Simulation summary

Task: estimate the PBE0@PBE result for a freestanding sheet of BiSbSeTe2 (C2/m) (layer number N = 1).
Answer: ionization potential 5.65 eV

Task: estimate the PBE+D3 result for lithium thioindate (11-20) (R3m) (film 7.5 angstroms in thickness).
Answer: electron affinity 3.88 eV

Task: estimate the PET-OMat-S (machine-learned potential) result for a neutral Hf vacancy defect (site 2 of 2) in W3ZrHf2N6 (P-6) (36-atom supercell, elemental reference states).
Answer: formation energy 3.34 eV

Task: estimate the DFT-LDA result for chromium sulfide bromide (Pmmn).
Answer: maximum spin magnetic moment on a single atom 3.028 μ_B
In experiments on CrSBr (Pmmn), the ordered moment is 3.09 μB (orthorhombic FeOCl-type, for Cr, 1.8 K, neutron powder diffraction).

Q: What does GGA-PBE give for w-boron nitride (10-10) (film 19.9 angstroms in thickness)?
A: The electron affinity is 2.59 eV.
As measured, BN (cubic, F-43m) has an electron affinity of -0.3 eV.

Q: What does GGA-PBEsol give for the (11-20) surface of LaYO3 (P3m1) (7.6 Å film)?
A: The ionization potential is 4.23 eV.

Task: estimate the SevenNet-l3i5 (machine-learned potential) result for a N atom occupying an O lattice site (5-fold site) in calcium iridate (Cmcm) (on 1 of 18 sublattice sites).
Answer: energy of substitution 2.95 eV

Task: estimate the r²SCAN result for Ni3Sn (P63/mmc).
Answer: calculated E_gap 0.00 eV
In the lab, Ni3Sn (P63/mmc) shows a band gap of 0 eV (a metal, no gap).

Q: What does GGA-PBE give for a (11-20) film of TlPb (about 10 Å thick ({110} on the underlying cubic axes), with In for the outermost Pb)?
A: The DOS within ~0.2 eV of EF is 0.523 states/eV per atom.

Task: estimate the r2SCAN+rVV10 result for a sheet of VSe2 (P-3m1) (2 layers).
Answer: DOS within ~0.2 eV of EF 0.782 states/eV per atom

Task: estimate the r²SCAN result for In4AuPt (11-20) (R-3m) (film 4.6 angstroms in thickness).
Answer: WF 4.21 eV

Q: What does GGA-PBE give for PdPtGeSi (010) (P2_1/m) (film 7.2 angstroms in thickness)?
A: The WF is 4.67 eV.